Simulation summary

intermetallic SrCaAu2 (space group Fm-3m) | HSE (remark: without LO-TO splitting) | highest Γ-point phonon frequency 165 cm^-1
Rb2InBiI6 (space group R3), at 1 GPa | PET-OMAD-S (machine-learned potential) (remark: doubtful; without LO-TO splitting) | highest Γ-point phonon frequency 117 cm^-1
intermetallic NiCu4 (space group I4/m), at the lattice parameters of TiCu4 | HSE (remark: without LO-TO splitting) | highest Γ-point phonon frequency 188 cm^-1
Cl (space group Cmce), external pressure of 8 GPa | BLYP+D3 (remark: without LO-TO splitting) | highest Γ-point phonon frequency 430 cm^-1 [observed: Cl (Cmce) at ambient pressure: highest zone-centre phonon = 539 cm⁻¹ (Raman spectroscopy)]
intermetallic LaAuInGa2 (space group Imm2) | PET-OMAD-S (machine-learned potential) (remark: without LO-TO splitting) | highest Γ-point phonon frequency 223 cm^-1
InGaSe2Te (space group Cm), -2.25% (001) biaxial strain | rVV10 (remark: without LO-TO splitting) | highest Γ-point phonon frequency 274 cm^-1
intermetallic Ti3Cu4 (space group I4/mmm) | MACE-MPA-0 (machine-learned potential) (remark: without LO-TO splitting) | highest Γ-point phonon frequency 285 cm^-1
kotulskite (PdTe) (space group P63/mmc), -1.5% uniaxial strain along [0001] | HSE (remark: without LO-TO splitting) | highest Γ-point phonon frequency 195 cm^-1
magnesium cadmium zinc telluride (MgCd2ZnTe4) (space group Amm2) | PET-OMat-S (machine-learned potential) (remark: without LO-TO splitting) | highest Γ-point phonon frequency 246 cm^-1
intermetallic CaAg3Ga2 (space group Cmmm), (001) biaxial strain, ε∥ = +2%, ε⊥ = 0 | HSE (remark: without LO-TO splitting) | highest Γ-point phonon frequency 193 cm^-1
cadmium mercury beryllium telluride (CdHg2Be2Te5) (space group R3m) | GGA-PBEsol (remark: without LO-TO splitting) | highest Γ-point phonon frequency 476 cm^-1
VPd (space group P4/mmm) | PET-OMAD-S (machine-learned potential) (remark: without LO-TO splitting) | highest Γ-point phonon frequency 245 cm^-1